Computed values

[r2SCAN+U] triclinic WO3: ε(0) = 42.2 [measured: WO3 (P21/c): static permittivity 300]
[r2SCAN+D4] ω-Zr (10-10) surface: surface energy = 2.12 J m-2 [measured: Zr (α (hcp), P63/mmc): mean surface energy 1.9 J/m²]
[r2SCAN+rVV10] cubic Sc2Mg2O (331) surface (space group Fd-3m): surface energy = 1.22 J m-2
[r2SCAN meta-GGA] hexagonal Zr3Mo2Ge3 (space group P63/mcm): shear modulus = 69 GPa, Young modulus = 181 GPa
[rev-vdW-DF2] rhombohedral Bi2Sn2Te3 (space group R-3m): formation energy = -0.17 eV atom⁻¹
[derived from AMSET without the carriers' screening of phonons (r2SCAN's bands fitted to HSE06's, with spin-orbit coupling), and from the phonons' Boltzmann equation (r2SCAN+rVV10)] monoclinic NbSe2I2 (space group C2/m), temperature: 300: n-type zT_max at 600 K with κ_lat extrapolated from 300 K = 0.44
[r2SCAN meta-GGA] monoclinic WO2 (100) surface: work function = 3.88 eV [measured: WO2 (P21/c): work function 4.95 eV]
[r2SCAN+rVV10] monoclinic SbTe4 (113) surface (space group C2/m): surface energy = 0.31 J m-2
[r2SCAN meta-GGA] CaY3C6 (space group R3c): theoretical density = 4.38 g/cm^3, energy above the convex hull of competing phases = 106 meV atom⁻¹, cohesion energy = 6.33 eV atom⁻¹, D(EF) = 0.39 per eV per atom
[r2SCAN meta-GGA] orthorhombic TlAuS (space group Cmcm): volume = 27.4 A^3/atom
[r2SCAN meta-GGA] tetragonal PaNiC2 (space group P4/nmm): theoretical density = 11.22 g/cm^3, cohesion energy = 6.90 eV atom⁻¹, D(EF) = 0.236 per eV per atom
[r2SCAN meta-GGA] cubic HfTaNb2 (space group Fm-3m): magnetization M = 0.00 μB per atom
[r2SCAN+U] orthorhombic Ti3O4F4 (space group C222): formation energy = -3.35 eV atom⁻¹
[HSE06 hybrid DFT] trigonal MoSeS (space group P-3m1): HSE06 conduction-band complexity factor = 6.3, HSE06 electron effective mass along the lightest direction = 0.63 m₀, maximum eigenvalue of the electron effective mass tensor at the HSE06 level = 0.71 m₀, minimum vertical separation between the two lowest conduction bands near the CBM (HSE06) = 0.03 eV, assured n-type complexity factor calculated with the HSE06 hybrid functional = 5.8, assured electron density-of-states effective mass (HSE06) = 2.09 m₀
[r2SCAN meta-GGA] SnSiAs2 (space group P2/m): high-frequency dielectric constant = 6.90, minimum optical phonon frequency at q = 0 = 35 cm^-1, highest Γ-point phonon frequency including LO–TO splitting = 426 cm^-1, max. principal static dielectric constant εs = 9.0
[derived from displacements and Berry phases for the dielectric response (r2SCAN)] tetragonal Ba4NiO5 (space group P4/nmm): wavenumber of the lowest infrared-active vibration = 31 cm^-1
[r2SCAN+U] monoclinic Cr16O23 (space group P2): bulk modulus B = 214 GPa
[r2SCAN meta-GGA] monoclinic MgBe3Te4 (space group Pm), temperature: 300, carriers: holes, doping: 19: thermoelectric power factor (PF) anisotropy ratio, best/worst axis, with hole doping optimized for the best axis (AMSET, T = 300 K) = 1.1, ZT_max (p-type, T = 300 K, κph assumed) = 0.27, deformation potential constant for holes = 2.1 eV, high-frequency dielectric constant used as input to AMSET = 6.4
[r2SCAN meta-GGA] orthorhombic GdWN3 (space group Pna21): min. optical phonon freq. = 75 cm^-1
[r2SCAN+rVV10] tetragonal CuHg2GaTe4 (space group I-4): volume = 30.5 A^3/atom
[Boltzmann equation in r2SCAN] monoclinic La2Si2P5H (space group P21), temperature: 300: average lattice thermal conductivity at 300 K from the Boltzmann transport equation with r2SCAN = 5.69 W/(m·K), r2SCAN phonon thermal conductivity κph in the direction of poorest heat conduction at 300 K = 2.94 W/(m·K), lattice thermal conductivity anisotropy κ_max/κ_min at 300 K (r2SCAN) = 2.8, mean relative phonon linewidth at 300 K (r2SCAN) = 1.0 %, relative coherence contribution to the lattice thermal conductivity at 300 K (BTE, r2SCAN) = 3.26 %
[r2SCAN meta-GGA] tetragonal Sr8Ti8N15 (space group P-4m2): formation energy = -1.56 eV atom⁻¹
[r2SCAN+rVV10] Na3As-type Li3P: shear modulus = 37 GPa, Young modulus = 85 GPa
[r2SCAN meta-GGA] trigonal PdCu5Zn6 (12-34) surface (space group P-3m1): work function = 4.47 eV
[r2SCAN+rVV10] trigonal ordered MgIn0.25Ga0.75SbSe (space group P3m1): magnetization M = 0.00 μB per atom
[Ziman's formula (on r2SCAN's electron-phonon coupling, with PBEsol's spin-orbit correction)] orthorhombic Sc3HfN4 (space group Cmmm): phonon-limited temperature coefficient of resistivity α (300 K) = 0.525 % per K
[r2SCAN meta-GGA] tetragonal BaRe2O8 (space group I-4): shear modulus = 11 GPa, Young modulus = 28 GPa
[r2SCAN+rVV10] trigonal CuCrS2 (space group P3m1): largest atomic magnetic moment = 2.78 Bohr magnetons, saturation magnetization = 0.00 T, energy by which FM order is favored over the best competing order = -7.5 meV per magnetic atom [measured: CuCrS2 (R3m): ordered moment 2.37 μB (for Cr, by neutron diffraction)]
[r2SCAN meta-GGA] hexagonal LiMo3N4 (space group P63/mmc): shear modulus = 141 GPa, Young modulus = 353 GPa
[r2SCAN meta-GGA] monoclinic Ca3N2 (20-1) surface (space group C2/m): surface energy = 0.55 J m-2
[r2SCAN+rVV10] rhombohedral AgScSe2 (space group R3m): calculated band-gap energy = 1.10 eV
[r2SCAN meta-GGA] tetragonal NaCu2Ga8 (001) surface (space group I4/mmm): work function = 3.27 eV